{"formula": "CoNiCu4", "sg": "P4/mmm", "xc": "GGA-PBEsol", "calculated bandgap [eV]": 0.00}
{"formula": "LT-zirconium molybdate", "xc": "r²SCAN+D3(BJ)-ATM", "calculated bandgap [eV]": 3.62}
{"formula": "CaAgSi3", "sg": "#107", "xc": "DFT-LDA", "calculated bandgap [eV]": 0.00}
{"formula": "Cd5SeTe4", "sg": "#166", "xc": "HSE", "calculated bandgap [eV]": 0.00, "experiment": "Cd5SeTe4 (alloy, F-43m): band gap 1.43 eV (photoluminescence)"}
{"formula": "WPtAg", "sg": "#129", "xc": "HSEsol", "calculated bandgap [eV]": 0.00}
{"formula": "orthorhombic OsB2", "sg": "Pmmn", "case": "+1% biaxial strain in the (001) plane", "xc": "r²SCAN", "calculated bandgap [eV]": 0.00, "experiment": "unstrained OsB2 (Pmmn): band gap 0 eV (a metal, no gap)"}
{"formula": "kesterite-type copper manganese tin sulfide", "xc": "optB86b-vdW", "remark": "not the ground state", "calculated bandgap [eV]": 0.00, "experiment": "Cu2MnSnS4 (stannite, I-42m): band gap 1.59 eV (direct)"}
{"formula": "Cu3Sn4", "sg": "#12", "case": "with the lattice vectors of Au3Sn4", "xc": "GGA-PBEsol", "calculated bandgap [eV]": 0.00}
{"formula": "Li2Zn2AsP", "sg": "Cm", "xc": "r²SCAN", "calculated bandgap [eV]": 1.40}
{"formula": "KNa2RbAg2Bi2", "sg": "#6", "xc": "HSE", "calculated bandgap [eV]": 0.90}
{"formula": "AgZnAsO4", "sg": "#82", "xc": "HSE", "calculated bandgap [eV]": 2.81}
{"formula": "CdHfF6", "sg": "#225", "xc": "GGA-PBEsol", "remark": "doubtful: two programs disagree under PBEsol", "calculated bandgap [eV]": 5.82}
{"formula": "Li2TaBiO6", "sg": "#146", "xc": "r²SCAN+rVV10", "calculated bandgap [eV]": 2.17}
{"formula": "CuSiO3", "sg": "Pmma", "case": "-1% biaxial strain in the (001) plane", "xc": "HSE06+D3(BJ)", "remark": "not the ground state", "calculated bandgap [eV]": 3.81, "experiment": "unstrained CuSiO3 (dehydrated dioptase, R-3): band gap 3.52 eV (powder, 300 K, UV-VIS reflectance)"}
{"formula": "K3TaS2Se2", "sg": "#42", "case": "with the lattice vectors of Rb3TaS2Se2", "xc": "AM05", "calculated bandgap [eV]": 2.35}
{"formula": "rock-salt SrO", "sg": "Fm-3m", "xc": "sX-LDA", "remark": "doubtful: the cell isn't fully relaxed", "calculated bandgap [eV]": 4.51, "experiment": "band gap 6.1 eV (rocksalt, powder, O K-edge XES and XAS)"}